First-principles data

We ran SevenNet-0 (machine-learned potential) on SrAu2Ga (space group No. 166) and found that its volume per atom is 24.4 Å^3/atom.

When 3R-silver aluminum oxide (+1.6% (10-10) biaxial strain) is calculated with B1WC, the E_strain is 7.118 meV atom⁻¹ and the direction-averaged in-plane stress σip (positive for tension) is 6.763 GPa.

When AgCuMgSnTe4 (space group I-4) (+2% uniaxial strain along [001]) is calculated with evGW0@r2SCAN, the theoretical Eg (direct) is 0.617 eV.

We ran HISS+SOC on Cs2AgRhCl6 (space group No. 225) (at the lattice parameters of Cs2KRhCl6) and found that its theoretical Eg (direct) is 3.149 eV.

When Ba2Sb2O5 (space group No. 14) is calculated with HSE06, the G_VRH is 23.79 GPa, the Hill-averaged Young's modulus is 59.00 GPa, the maximum zone-centre vibrational frequency of the computational cell is 675.2 cm-1, the ν (Hill average) is 0.240, the longitudinal wave speed cL in a polycrystal is 3.390 km s⁻¹ and the shear sound speed (polycrystalline) is 1.982 km s⁻¹.

We ran HSE06 on Zn6SeSTe4 (space group No. 23) (-1.6% (010) biaxial strain) (remark: without LO-TO splitting) and found that its highest optical phonon frequency at Γ is 271 cm-1.

We ran SevenNet-l3i5 (machine-learned potential) on ThCr2Si2-type SrCo2Si2 (space group No. 139) (remark: without LO-TO splitting) and found that its highest optical phonon frequency at Γ is 363 cm-1.

We ran rev-vdW-DF2 on beta-SrCN2 (space group R-3m) (at 6 GPa) and found that its volume per atom is 16.0 Å^3/atom. Experiment gives SrCN2 (R-3m) at ambient pressure a volume of 17.12 Å³/atom (293 K, diffraction).

When Sr2SnO4 (space group Pbam) is calculated with HSE06, the theoretical band gap is 4.17 eV. As measured, Sr2SnO4 (Cmce) has an optical gap of 4.6 eV (roughly, at an unstated temperature, by optical absorption).

When Cd2HgZnS4 (space group No. 25) is calculated with HSE06 (remark: without LO-TO splitting), the highest optical phonon frequency at Γ is 306 cm-1.

We ran PBEsol on Ir2PtZn4 (space group No. 65) and found that its lowest zone-center optical phonon frequency (negative if imaginary) is 66.81 cm-1, its EPC constant λ is 0.297 and its electron MFP at 300 K is 11.47 nm.

We ran r2SCAN+D3(BJ) on ordered Sn0.5Ge0.5Se2 (space group No. 12) (+1.5% (100) biaxial strain) and found that its a-axis length is 13.76 angstrom, its lattice constant b is 3.772 angstrom, its lattice parameter c is 6.538 angstrom, its ρ is 5.615 g/cc, its nearest-neighbor distance averaged over all atoms is 2.610 angstrom and its minimum first-shell distance around Se is 2.576 angstrom.